Simulation summary

compound	space group	case	measured	functional	remark	result
copper titanate (CuTiO3)	P4/nmm	-	-	r2SCAN+rVV10	-	bulk elastic modulus 136 GPa
Ca1 K1 Se3 Y1	P2_1/m	-	-	r2SCAN+rVV10	-	V/N 27.8 A^3/atom
Fe5 Si2 V1	P4/mmm	-	-	DFT (PBE)	-	highest magnetic moment on any atom 2.69 μB; saturation magnetization 0.64 T; absolute DOS spin polarization at E_F 67 %
Na1 Os2 Si2	I4/mmm	-	-	r2SCAN+rVV10	-	V/N 16.3 A^3/atom
Ca1 F4 Rb2	I4/mmm	-	-	r2SCAN meta-GGA	-	V/N 19.6 A^3/atom
Ga4 Li3	P-4m2	-	-	r2SCAN meta-GGA	-	net spin moment 0.00 μB per atom
O4 Pb1 Ta1	P6_3/mmc	-	-	r2SCAN+rVV10	-	V/N 12.3 A^3/atom
ZrPt4	I4/m	-	-	DFT (PBE)	-	net spin moment 0.00 μB per atom
C1 Ge1 Mn2 Th1	Cmcm	-	-	r2SCAN meta-GGA	-	E_form -0.50 eV/atom
As1 Cd1 Rb1	P-6m2	-	-	HSEsol	-	V/N 31.6 A^3/atom
Cl1 Pt1 Te1	Pnma	-	-	HSEsol	-	V/N 24.8 A^3/atom
La2NiSnTe	P63/mmc	-	-	r2SCAN meta-GGA	-	net spin moment 0.00 μB per atom
CsCo2S4	I4/m	-	-	r2SCAN meta-GGA	-	V/N 25.1 A^3/atom
dysprosium(III) sulfide (Dy2S3)	R-3c	-	Dy2S3 (Th3P4 type, I-43d): optical gap = 3.0 eV (approximate absorption edge, composition near Dy2S3)	HSE06 hybrid DFT	4f levels left out	calculated lowest direct bandgap 3.63 eV
VCrGeC	P63mc	no spin	-	r2SCAN meta-GGA	-	V/N 11.3 A^3/atom
KSbF6	P42/mcm	-	-	DFT (PBE)	-	V/N 18.1 A^3/atom
Y3NiAl3Ge2	P-62m	-	-	r2SCAN meta-GGA	-	ρ 5.28 g/cm³; energy relative to competing phases -15 meV atom⁻¹; energy of cohesion 4.76 eV/atom; N(E_F) 0.46 per eV per atom
barium hexafluorogermanate (BaGeF6)	R-3m	-	volume = 13.63 Å³/atom (diffraction)	r2SCAN meta-GGA	-	V/N 13.8 A^3/atom
Cu3 Pt4 Si1	Im-3m	-	-	r2SCAN meta-GGA	-	V/N 13.4 A^3/atom
Cu1 F6 Li1	R-3	-	-	r2SCAN meta-GGA	-	ρ 3.52 g/cm³; energy relative to competing phases 107 meV atom⁻¹; energy of cohesion 2.89 eV/atom
C4H2S4	P1	-	-	rev-vdW-DF2	-	ρ 1.86 g/cm³; energy relative to competing phases 267 meV atom⁻¹
Cr3 Li1 Mn2 O8	R3m	-	-	PBE+U	-	ρ 4.39 g/cm³
Cu2Be4S3	P-4m2	-	-	DFT (PBE)	-	ρ 3.42 g/cm³; energy relative to competing phases 262 meV atom⁻¹; energy of cohesion 3.94 eV/atom; N(E_F) 0.26 per eV per atom
double perovskite cesium sodium lanthanum chloride	-	-	-	r2SCAN meta-GGA	-	net spin moment 0.00 μB per atom